r2SCAN meta-GGA predicts that Hf8N5 [P-4m2] has a volume of 14 Å³ per atom. DFT (PBE) predicts that cubic MoNiSi [F$\bar{4}$3m] has a volume of 15 Å³ per atom. DFT-LDA predicts that trigonal Mo$_4$SeTe$_7$ [P3m1] (-1% axial strain in the [1$\bar{1}$00] direction) has a volume of 24 Å³ per atom. DFT (PBE) predicts that rhombohedral Al$_4$As$_3$Sb [R3m] (at a pressure of 4 GPa) has a volume of 24 Å³ per atom. DFT (PBEsol) predicts that monoclinic zinc metastannate (ZnSnO$_3$) [C2/m] (+2% axial strain in the [010] direction) has a volume of 12 Å³ per atom. DFT (PBEsol) gives hexagonal V$_3$Te$_2$Se [P$\bar{6}$m2] a volume of 19 Å³ per atom. DFT (PBEsol) gives rhombohedral SbGa$_4$P$_3$As$_2$ [R3m] a volume of 23 Å³ per atom. PBE+D3(BJ) predicts that tetragonal SnGeO$_4$ [I$\bar{4}$m2] (+2.4% axial strain in the [001] direction) has a volume of 13 Å³ per atom. AM05 predicts that cubic CaTiO3 [Pm-3m] has a volume of 11 Å³ per atom. When CaTiO3 (Pnma) is measured, the volume is 11.17 Å³/atom (diffraction). DFT (PBEsol) gives monoclinic In$_3$Ga$_2$N$_5$ [Cm] (+1.5% axial strain in the [010] direction) a volume of 14 Å³ per atom. PBE+D3(BJ) predicts that trigonal WMoS$_2$Se$_2$ [P3m1] (+1% axial strain in the [11$\bar{2}$0] direction) has a volume of 19 Å³ per atom. DFT (PBEsol) predicts that cubic platinum silicide (PtSi) [F$\bar{4}$3m] has a volume of 19 Å³ per atom. Measurements on PtSi (Pnma) find a volume of 14.79 Å³/atom (diffraction). DFT (PBE) gives tetragonal Mg$_2$CdSn$_2$S$_5$ [I4/mmm] a volume of 22 Å³ per atom. PBE+D3(BJ) predicts that Ga4TeSeS2 [P3m1, trigonal] has a volume of 24 Å³ per atom. PBE+D3(BJ) gives hexagonal Al$_2$SeS [P$\bar{6}$m2] (at a pressure of 4 GPa) a volume of 21 Å³ per atom. DFT-LDA predicts that GeSi2N4 [R3m] has a volume of 9 Å³ per atom. r2SCAN meta-GGA predicts that cubic potassium hexabromotellurate has a volume of 35 Å³ per atom. Measurements on it find a volume of 34.47 Å³/atom (diffraction). DFT (PBE) predicts that orthorhombic TaSbO$_5$ [Amm2] has a volume of 15 Å³ per atom. PET-OMat-S (machine-learned potential) gives rhombohedral Hg$_2$SSe [R3m] a volume of 29 Å³ per atom. DFT (PBE) predicts that TiPtAl2 [Fm-3m] (-1% uniaxial strain along [110]) has a volume of 15 Å³ per atom. r2SCAN meta-GGA gives Ru4GeSi3 [R3] (+3.6% biaxial strain in the (11-20) plane) a volume of 14 Å³ per atom. DFT (PBEsol) gives cubic lead chloride (PbCl$_2$) [Fm$\bar{3}$m] (+3% axial strain in the [110] direction) a volume of 28 Å³ per atom. In experiments on unstrained PbCl2 (Pnma), the volume is 25.91 Å³/atom (diffraction). r2SCAN meta-GGA predicts that hexagonal KAs$_4$O$_6$I [P6/mmm] has a volume of 19 Å³ per atom. Measurements on it find a volume of 18.35 Å³/atom (diffraction). DFT (PBEsol) gives ScInN2 [R-3m] (+1% biaxial strain in the (11-20) plane) a volume of 12 Å³ per atom.